| formula | space group | case | method | remark | result | lab value |
|---|---|---|---|---|---|---|
| tetragonal Cu₂HgSbSe₄ | I4̄2m, No. 121 | - | PET-MAD-S 1.6 (machine-learned potential) | - | formation energy -0.2 eV per atom | - |
| L12 Co₃Pt | - | - | EAM (force field) | - | bulk modulus 193 GPa | - |
| rhombohedral Al₃CoNi₂PtRu | R3m, No. 160 | (1,1) superlattice | HISS | - | density of states within about 0.4 eV of the Fermi level 0.170 states/eV per atom; spin polarisation near the Fermi level 50.85 %; largest spin moment on one atom 2.295 μB | - |
| tetragonal GaInP₂ | P4̄2₁m, No. 113 | (2,2) superlattice | HSE06 hybrid DFT | - | density 4.242 g/cm³; mean distance to the nearest neighbour 2.402 Å; lattice constant a 6.915 Å; lattice constant c 8.071 Å; mean distance from In to its 4 nearest neighbours 2.551 Å; mean distance from Ga to its 4 nearest neighbours 2.383 Å | - |
| Pt2AuIn | I4/mmm | - | DFT-LDA | doubtful: it includes the strain energy of another functional's geometry | formation energy -0.3 eV per atom | - |
| cubic Laves phase Al₂La | Fd3̄m, No. 227 | - | r2SCAN meta-GGA | - | bulk modulus 71 GPa | bulk modulus 69 GPa |
| orthorhombic AlGaSn₄Y₄ | Pmmm, No. 47 | (1,1) superlattice | r2SCAN meta-GGA | - | mean distance from Al to its 8 nearest neighbours 3.057 Å | - |
| delafossite CuInO2 | R-3m | - | SevenNet-0 (machine-learned potential) | - | volume 14 Å³ per atom | volume 13.60 Å³/atom (diffraction) |
| AsGaSiTe | - | atomically thin sheet, bilayer, 0° twist, Te atop Te | rev-vdW-DF2 | doubtful | electron affinity 4.7 eV | - |
| tetragonal Al₂CIrNi₄Ru | P4mm, No. 99 | (1,1) superlattice | TPSS | doubtful: it includes the strain energy of another functional's geometry | formation energy -0.3 eV per atom | - |
| AlGaSSe | - | atomically thin sheet | rVV10 | doubtful | electron affinity 3.6 eV | - |
| cubic ClIn | Fm3̄m, No. 225 | - | DFT (PBEsol) | - | volume 31 Å³ per atom | ClIn (P213): volume 29.56 Å³/atom (diffraction) |
| orthorhombic BCuSSe | I2₁2₁2₁, No. 24 | (1,1) superlattice | DFT-LDA | - | theoretical band gap 1.5 eV | - |
| cubic BaO₃Ta | Pm3̄m, No. 221 | - | DFT (PBEsol) | - | formation energy -3.0 eV per atom | - |
| monoclinic AsBiFe₂NSr₂ | Cm, No. 8 | (1,1) superlattice | r2SCAN meta-GGA | not the ground state; doubtful | bulk modulus 61 GPa | - |
| MnFeNi4GaSi | P4mm | 2 + 2 superlattice | PBEsol+DMFT | - | theoretical band gap 0.0 eV | - |